With DFT (PBEsol), we obtain for monoclinic Ti$_5$Mg$_2$ in C2/m, no. 12 (+1.5% uniaxial strain along [010]) a mean atomic volume of 18 Å^3/atom.

Calculations on tetragonal BaCaSb in P4/nmm, no. 129 with hybrid DFT (HSE06) yield a mean atomic volume of 37 Å^3/atom.

With DFT (PBEsol), we obtain for Cu5Sn in Cmmm a mean atomic volume of 13 Å^3/atom.

Calculations on orthorhombic Ni$_3$Sb$_2$ in Ibam, no. 72 (+1% biaxial strain in the (001) plane) with DFT (r2SCAN) yield a mean atomic volume of 16 Å^3/atom.

With r2SCAN+D3(BJ), we obtain for MgZn2O3 in P3m1 (-1.2% uniaxial strain along [11-20]) a mean atomic volume of 12 Å^3/atom.

Calculations on orthorhombic Ge$_2$Si$_2$C in Imm2, no. 44 (at 4 GPa) with DFT (r2SCAN) yield a mean atomic volume of 16 Å^3/atom.

Calculations on MgCd4Zn3S8 in P3m1 (+0.8% uniaxial strain along [0001]) with MACE-MPA-0 (machine-learned potential) yield a mean atomic volume of 24 Å^3/atom.

With HISS, we obtain for tetragonal YGaSnSi in P4/mmm, no. 123 (+3% biaxial strain in the (110) plane) a mean atomic volume of 22 Å^3/atom.

With MACE-MPA-0 (machine-learned potential), we obtain for SbGaO3 in R3m a mean atomic volume of 13 Å^3/atom.

With r2SCAN+rVV10, we obtain for monoclinic Zr$_2$FeSi$_2$ in C2/m, no. 12 a mean atomic volume of 16 Å^3/atom.

Calculations on rhombohedral C$_3$I$_3$N$_3$ in R$\bar{3}$c, no. 167 (at 3 GPa) with r2SCAN+D3(BJ) yield a mean atomic volume of 19 Å^3/atom.

With WC, we obtain for tetragonal TaPt$_6$Ga in P4/mmm, no. 123 a mean atomic volume of 15 Å^3/atom.

Calculations on hexagonal MnS$_2$ in P6$_3$mc, no. 186 with rev-vdW-DF2 yield a mean atomic volume of 17 Å^3/atom. As measured, MnS2 (Pa-3) has a volume of 18.76 Å³/atom (diffraction).

With DFT (PBEsol), we obtain for tetragonal ScRhGeAl$_4$ in P4/mmm, no. 123 a mean atomic volume of 17 Å^3/atom.

With DFT (PBEsol), we obtain for tetragonal ZrNi$_2$As$_2$ in I4/mmm, no. 139 a mean atomic volume of 15 Å^3/atom.

With DFT (PBEsol), we obtain for Sn2CSi5 in Cmm2 a mean atomic volume of 20 Å^3/atom.

Calculations on monoclinic NaAuTe$_2$ in C2/m, no. 12 (+2% biaxial strain in the (001) plane) with DFT (r2SCAN) yield a mean atomic volume of 32 Å^3/atom.

Calculations on tetragonal Fe$_5$Pt$_4$Ni in P4/mmm, no. 123 (+0.75% uniaxial strain along [001]) with DFT (r2SCAN) yield a mean atomic volume of 13 Å^3/atom.

Calculations on tetragonal CO$_2$ in I$\bar{4}$2d, no. 122 with MACE-MPA-0 (machine-learned potential) yield a mean atomic volume of 8 Å^3/atom. When CO2 (Pa-3) is measured, the volume is 14.82 Å³/atom (150 K, diffraction).

With GFN1-xTB (tight binding), we obtain for rhombohedral Bi2Se3 in R-3m (+1.5% uniaxial strain along [1-100]) a mean atomic volume of 26 Å^3/atom. Measurements on unstrained Bi2Se3 (R-3m) find a volume of 28.38 Å³/atom (diffraction).

Calculations on tetragonal CoGaGe in P4/nmm, no. 129 (+1.2% biaxial strain in the (001) plane) with MACE-MPA-0 (machine-learned potential) yield a mean atomic volume of 15 Å^3/atom.

Calculations on tetragonal Fe$_3$CoAl$_4$ in P4/mmm, no. 123 (at 2 GPa) with DFT (PBEsol) yield a mean atomic volume of 11 Å^3/atom.

Calculations on orthorhombic TaGeW$_2$Si$_2$ in Amm2, no. 38 with DFT (r2SCAN) yield a mean atomic volume of 15 Å^3/atom.

With MACE-MPA-0 (machine-learned potential), we obtain for GeSe in P63/mmc (+2.4% biaxial strain in the (10-10) plane) a mean atomic volume of 24 Å^3/atom. In experiments on unstrained GeSe (Pnma), the volume is 22.57 Å³/atom (diffraction).

With hybrid DFT (HSE06), we obtain for trigonal KCdCrBr$_6$ in P312, no. 149 (+0.5% biaxial strain in the (0001) plane) a mean atomic volume of 34 Å^3/atom.

Calculations on monoclinic CuZnF$_5$ in C2/m, no. 12 with DFT (PBEsol) yield a mean atomic volume of 12 Å^3/atom.

Calculations on monoclinic C$_4$H$_6$S$_4$ in P2$_1$/c, no. 14 with r2SCAN+rVV10 yield a mean atomic volume of 12 Å^3/atom. In the lab, C4H6S4 (P21/c) shows a volume of 13.47 Å³/atom (293 K, diffraction).

With DFT (PBEsol), we obtain for tetragonal Co$_2$AlSn in I4/mmm, no. 139 a mean atomic volume of 13 Å^3/atom.

With PET-MAD-S 1.6 (machine-learned potential), we obtain for tetragonal Rb$_2$SnH$_5$F in I4mm, no. 107 a mean atomic volume of 18 Å^3/atom.

With OFR2, we obtain for tetragonal V$_2$B in I4/mcm, no. 140 a mean atomic volume of 10 Å^3/atom.

Calculations on monoclinic Sc$_5$In$_2$N$_7$ in C2/m, no. 12 (C2/m order with 48% unlike pairs) with vdW-DF-cx yield a mean atomic volume of 12 Å^3/atom.

Calculations on cubic Hf$_3$Pb in Pm$\bar{3}$n, no. 223 with DFT (r2SCAN) yield a mean atomic volume of 22 Å^3/atom.